[DFT-r2SCAN] Si5CGe4 (R3m), +2% uniaxial strain along [0001]: V/N = 19 Å3/atom
[DFT (LDA)] Sb4Se3Te3 (C2/m): V/N = 29 Å3/atom
[rev-vdW-DF2] GeBi2Sb2Te7 (P3m1): calculated min. direct gap = 0.245 eV
[DFT-PBE] Al5BN6 (P3m1): calculated VBM–CBM gap = 4.1 eV
[DFT-r2SCAN] ReFe3O6 (P21/c): total magnetic moment per atom = 1.1 μ_B/atom
[GFN1-xTB (tight binding)] Al2GaScP4 (P4/mmm), biaxially strained by +3% in the (001) plane, cell otherwise fixed: energy difference ΔE with respect to the unstrained lattice = 18.82 meV/atom, avg. in-plane stress (+ = tension) = 5.397 GPa
[r²SCAN+D3(BJ)] Mo3VTe2S6 (Pm): shortest S–neighbor distance in the first coordination shell = 2.319 Å, longest S–X distance (X = first-shell neighbor) = 2.554 Å
[DFT-PBE] CaF2-type CoSi2: density of states within about 0.2 eV of the Fermi energy = 0.353 states/eV per atom, average vF = 7.349 10⁵ m/s
[SevenNet-0 (machine-learned potential)] ZnBaNF (P4/nmm): C44 = 11.01 GPa, Poisson's ratio νH in the Hill approximation = 0.364, vL (polycrystal) = 3.895 km/s, polycrystalline transverse sound velocity = 1.800 km/s, elastic Debye temperature θD = 235.7 K
[PET-OMat-S (machine-learned potential)] PbSi3C4 (P3m1): ΔHf = 0.4 eV atom⁻¹
[DFT (LDA)] K3Cu3As2 (R-3m), +1.5% biaxial strain in the (0001) plane: V/N = 23 Å3/atom
[DFT-PBE] In3Au3N2Sb2 (P4mm): density of states within about 0.2 eV of the Fermi energy = 0.460 states/eV per atom
[DFT (LDA)] Ga2PAs (P3m1), uniaxially strained by +0.8% along [0001]: calculated VBM–CBM gap = 0.7 eV [observed: unstrained Ga2PAs (alloy, F-43m): band gap = 2.0 eV (300 K)]
[DFT-r2SCAN] B2 CoAl: density of states within about 0.2 eV of the Fermi energy = 0.360 states/eV per atom, average vF = 3.275 10⁵ m/s
[PET-OMat-S (machine-learned potential)] Sn2SiGe3 (P3m1): ΔHf = 0.1 eV atom⁻¹
[rigid-ion Morse (force field)] Ni5CoO6 (P-3m1): lowest zone-center optical phonon frequency (negative if imaginary) = 86.67 cm-1